Calculated properties

compound & symmetry & system & functional & remark & result & measured \\
\hline
marcasite N$_{2}$Rh & - & - & CHGNet 0.3.0 (machine-learned potential) & - & cell volume per atom 10 Å³ per atom & - \\
CdHgMg$_{4}$Te$_{6}$ & P1, #1 & - & B3LYP & - & calculated E$_{g}$ 2.4 eV & - \\
beta-Al2TiO5 & Cmcm & +2% uniaxial strain along [001] & rigid-ion Morse (force field) & doubtful: it relaxed to a cell whose proportions differ from the given one's by over 8% & cell volume per atom 10 Å³ per atom & - \\
Ta2WMoSe8 & P-6m2 & -0.8% uniaxial strain along [11-20] & r²SCAN+D3(BJ) & - & electronic density of states near the Fermi level (within about 0.4 eV) 0.347 states/eV per atom; E$_{strained}$ − E$_{unstrained}$ 0.751 meV/atom; uniaxial tensile stress (negative in compression) -1.356 GPa & - \\
BiCl$_{6}$MgRb & P312, #149 & - & DFT-LDA & - & ΔE$_{f}$ -1.7 eV atom⁻¹ & - \\
CdHfF6 & P3 & - & BEEF-vdW & - & electron effective mass 0.72 m_e & - \\
C$_{2}$NbTa & Cm, #8 & - & SCAN & - & electronic density of states near the Fermi level (within about 0.4 eV) 0.321 states/eV per atom & - \\
Ca2YTe3 & P-3m1 & - & HISS & - & compression modulus 48 GPa & - \\
MnNiAl2 & P4/mmm & - & PBEsol+SOC & - & magnetic moment 0.6 μB/atom & Ni0.5Mn0.5Al (alloy, Pm-3m): saturation moment per atom 0.385 μB (4 K, vibrating sample magnetometry) \\
Al$_{3}$Co$_{2}$W$_{3}$ & P$\bar{6}$2m, #189 & -1.2% biaxial strain in the (11-20) plane & GGA-PBEsol & - & cell volume per atom 14 Å³ per atom & - \\
AlGa$_{2}$P$_{3}$ & Cm, #8 & +2% biaxial strain in the (010) plane & r²SCAN & - & unit cell dimension a 14.61 Å; lattice parameter b 3.810 Å; length of lattice vector c 9.383 Å; ρ 3.428 g/cc; mean distance to the closest neighbouring atom 2.374 Å; shortest Al–neighbor distance in the first coordination shell 2.372 Å & - \\
Fe$_{3}$Hf$_{4}$Ir & P4/mmm, #123 & - & GGA-PBEsol & - & magnetic moment 0.1 μB/atom & - \\